Computed values

With DFT-PBEsol, we obtain for MgAuCu2 (No. 139) (remark: without LO-TO splitting) a top zone-centre optical mode of 286 cm^-1.

With MACE-MPA-0 (machine-learned potential), we obtain for MgTiZn (No. 129) (same cell size and shape as MgHfZn) (remark: doubtful: it relaxed to a cell whose proportions differ from the given one's by over 8%; without LO-TO splitting) a top zone-centre optical mode of 221 cm^-1.

With MACE-MPA-0 (machine-learned potential), we obtain for LiAgB2O4 (I-4) (remark: without LO-TO splitting) a top zone-centre optical mode of 940 cm^-1.

Calculations on delafossite silver gallium oxide (No. 166) (sheared by +4.5% between the [11-20] and [0001] axes) with DFT-PBEsol (remark: without LO-TO splitting) yield a top zone-centre optical mode of 651 cm^-1. As measured, unstrained AgGaO2 (3-layer polytype, R-3m) has a highest zone-centre phonon of 674 cm⁻¹ (powder, Raman).

Calculations on HfAlSe (No. 129) with MACE-MPA-0 (machine-learned potential) (remark: without LO-TO splitting) yield a top zone-centre optical mode of 313 cm^-1.

With hybrid DFT (HSE06), we obtain for hexagonal nickel nitride (remark: without LO-TO splitting) a top zone-centre optical mode of 645 cm^-1.

With DFT-PBEsol, we obtain for HfMoGe4 (C2/m) (remark: without LO-TO splitting) a top zone-centre optical mode of 229 cm^-1.

Calculations on NaAuTe (No. 216) with PET-MAD-S 1.6 (machine-learned potential) (remark: without LO-TO splitting) yield a top zone-centre optical mode of 179 cm^-1.

With MACE-MPA-0+D3(BJ) (machine-learned potential), we obtain for NaGaSTe (No. 9) (remark: doubtful: it relaxed to a cell whose proportions differ from the given one's by over 8%; without LO-TO splitting) a top zone-centre optical mode of 342 cm^-1.

With PET-OMat-S (machine-learned potential), we obtain for Ga4In (C2/m) (remark: without LO-TO splitting) a top zone-centre optical mode of 188 cm^-1.

Calculations on Cd2MgS2Te (Imm2) with DFT-PBEsol (remark: without LO-TO splitting) yield a top zone-centre optical mode of 340 cm^-1.

With hybrid DFT (HSE06), we obtain for PtPd2 (No. 164) (+3% (0001) biaxial strain, out-of-plane dimension fixed) (remark: without LO-TO splitting) a top zone-centre optical mode of 171 cm^-1.

With hybrid DFT (HSE06), we obtain for iron monoaluminide (No. 74) (at p = 6 GPa) (remark: doubtful: the cells may differ in a second way, such as a distortion that only some of them made, so their differences needn't come from the stated change; without LO-TO splitting) a top zone-centre optical mode of 366 cm^-1.

Calculations on MgHgSn2As3P (No. 1) ((001) biaxial strain, ε = +1.5%) with PET-OMat-S (machine-learned potential) (remark: without LO-TO splitting) yield a top zone-centre optical mode of 316 cm^-1.

Calculations on ScGaAl2N4 (Cm) with DFT (r2SCAN) (remark: without LO-TO splitting) yield a top zone-centre optical mode of 727 cm^-1.

Calculations on Ti2SiGeO8 (I-4m2) with SevenNet-0 (machine-learned potential) (remark: without LO-TO splitting) yield a top zone-centre optical mode of 930 cm^-1.